Simulation summary

| compound | symmetry | system | theory | remark | result | experiment |
|---|---|---|---|---|---|---|
| Cu3Au-type ScIr3 | - | - | DFT (r2SCAN) | - | net moment 0.0 μB per atom | - |
| Pr3Pt2P | Cmmm | - | DFT (r2SCAN) | 4f moments left out | net moment 0.0 μB per atom | - |
| Mg1 Sb2 Te4 | C2/m, no. 12 | - | r2SCAN+rVV10 | - | volume 33 Å³ per atom | - |
| Ge2 La1 Rh1 | Cmcm, no. 63 | (111) face | DFT (r2SCAN) | - | work function 4.0 eV | - |
| Cd4SF6 | Fd-3m | - | DFT (r2SCAN) | - | net moment 0.0 μB per atom | - |
| SiC (dopant: N, dopant density: 1×10¹⁵/cm³, applied strain: +0.2%) | - | - | VASP (r2SCAN) | the next with an even envelope | splitting to the next level 30.8 meV | - |
| diamond (C), doped with 10^19.3 cm⁻³ Be, grown at 1700 °C | - | - | Our DFT code (r2SCAN) | an upper limit | log10 of the compensating charge per cm³ 12 | - |
| BaZnSi | P63/mmc | - | DFT (r2SCAN) | - | energy of formation -0.5 eV per atom | - |
| As2 La1 Rh2 | P4/nmm, no. 129 | - | r2SCAN+rVV10 | the magnetic order is undecided | largest atomic moment 0.33 μB; magnetisation 0.00 T; size of the spin polarisation at Fermi level 0.0 %; lead of parallel spins over the best other order -1 meV per magnetic atom | - |
| As3 Pa2 Rb1 | P-3m1, no. 164 | - | DFT (PBE) | - | energy of formation -0.9 eV per atom | - |
| Mg2 Rh1 | I4/mmm, no. 139 | - | DFT (r2SCAN) | - | net moment 0.0 μB per atom | - |
| LiBiO2 | C2/c | - | r2SCAN+rVV10 | - | energy of formation -1.6 eV per atom | - |
| Cd1 Ni6 Sb1 | P4/mmm, no. 123 | - | DFT (r2SCAN) | the magnetic order is undecided | net moment 0.0 μB per atom | - |
| Li2 Ni1 O3 | C2/m, no. 12 | - | DFT (r2SCAN) | - | shear modulus 91 GPa; Young's modulus 223 GPa | - |
| Cu4 K1 Se3 | P4/mmm, no. 123 | - | DFT (PBE) | - | density 5.49 g/cm³; cohesive energy 3.21 eV/atom; states at Fermi level 0.39 per eV per atom | - |
| CaBeO2 | P3121 | - | r2SCAN+rVV10 | - | volume 10 Å³ per atom | - |
| 2H-WS2 | P63/mmc | - | r2SCAN+rVV10 | - | energy of formation -0.9 eV per atom | formation enthalpy -259.4 kJ/mol (thermochemical tables) |
| H–Si(μ-S)Si–OH surface dimer | - | - | Quantum ESPRESSO (PBE, equivalent core) | - | O 1s shift 0.11 eV; Si 2p shift of the left atom 0.49 eV; Si 2p shift of the right atom 1.40 eV | - |
| Ga in Si(001) at +3% strain under H at Δμ = −0.365 eV | - | - | VASP (PBE) | - | surface energy 0.621 J/m²; clearing potential -0.960 eV; mean surface stress 0.278 N/m; distance to a phase boundary 0.20 eV; segregation energy -0.420 eV | - |
| Ge3Re4Se6 | Imm2 | - | r2SCAN+rVV10 | - | volume 20 Å³ per atom | - |
| −1.5%-strained Al35Ga11B2N48 containing Si as an impurity | - | - | HSE (32% exact exchange) | - | energy over the unstrained binaries 107 meV per cation | - |
| magnesium methanide | Fm-3m, no. 225 | - | r2SCAN+rVV10 | - | energy of formation 0.2 eV per atom | - |
| SiC: 4H-SiC with 2 C and 1 O added, and 1 Si removed, structure 436d65 | - | - | Our DFT code (PBEsol) | - | energy from the start 0.05 eV | - |
| Ba2 H1 Pt2 | Immm, no. 71 | (001) face | DFT (r2SCAN) | - | surface energy 0.2 J/m² | - |